Computed values

Calculations on 1T-CrTe2 with rev-vdW-DF2 yield a net magnetic moment of 0.81 μB/atom. Experiment gives it a saturation moment per atom of 0.5667 μB.
Calculations on AlP (P-6m2) with GFN1-xTB (tight binding) yield a volume of 18.2 Å³/atom.
Calculations on AlRuBi2O6 (Fm-3m) with r²SCAN yield a calculated band gap of 0.00 eV.
With GGA-PBE, we obtain for gamma-CuTi (P4/nmm) (at a pressure of 8 GPa) (remark: without LO-TO splitting) a highest zone-center phonon frequency of 322 cm-1.
Calculations on BiGaMg10 (C2) with vdW-DF-C09 yield a volume of 22.7 Å³/atom.
Calculations on SrAl6HfO12 (C2) (-1.5% biaxial strain in the (001) plane) with SevenNet-l3i5+D3(BJ) (machine-learned potential) yield an energy relative to the unstrained cell of 2.368 meV/atom and a mean in-plane stress, positive in tension of -2.240 GPa.
Calculations on ordered Ta0.5Nb0.5C (P4/mmm) with PET-OMat-S (machine-learned potential) yield a bulk modulus of 300 GPa.
With PET-OMAD-S+D3(BJ) (machine-learned potential), we obtain for BiSbSe2Te (R3m) a lowest optical phonon at the zone centre (negative if imaginary) of 53.26 cm⁻¹.
Calculations on Y2GeSiO7 (C2/m) with optB88-vdW yield a calculated smallest direct gap of 4.509 eV.
With SevenNet-0 (machine-learned potential), we obtain for Ni2PtIrSi4 (Pm) a volume of 13.6 Å³/atom.
With rev-vdW-DF2, we obtain for InB4As5 (R3m) a lattice constant a of 3.348 Å, a lattice constant c of 50.98 Å, a density of 5.362 g/cm³ and a mean distance to the nearest neighbour of 2.144 Å.
With GGA-PBEsol, we obtain for Pb2SnO6 (C2/m) a mean distance from the Pb site to its 4 nearest neighbours of 2.159 Å.
With LDA, we obtain for AlBAs2 (R3m) (+3% strain along [0001], no Poisson relaxation) an energy relative to the unstrained cell of 11.27 meV/atom and a uniaxial stress, positive in tension of 6.577 GPa.
With GGA-PBEsol, we obtain for bcc Au a lattice constant a of 3.262 Å, a density of 18.84 g/cm³ and a mean distance to the nearest neighbour of 2.825 Å. As measured, Au (native gold, Fm-3m) has a density of 19.3 g/cm³.
With GGA-PBE, we obtain for NbMoN2 (P-6m2) a lattice constant a of 2.924 Å, a lattice constant c of 11.32 Å, a density of 8.594 g/cm³ and a mean distance to the nearest neighbour of 2.196 Å.
With GGA-PBE, we obtain for Zn3In (Pmm2) (keeping the CdZn3 lattice) a mean distance to the nearest neighbour of 2.740 Å and a mean distance from the In site to its 12 nearest neighbours of 2.962 Å.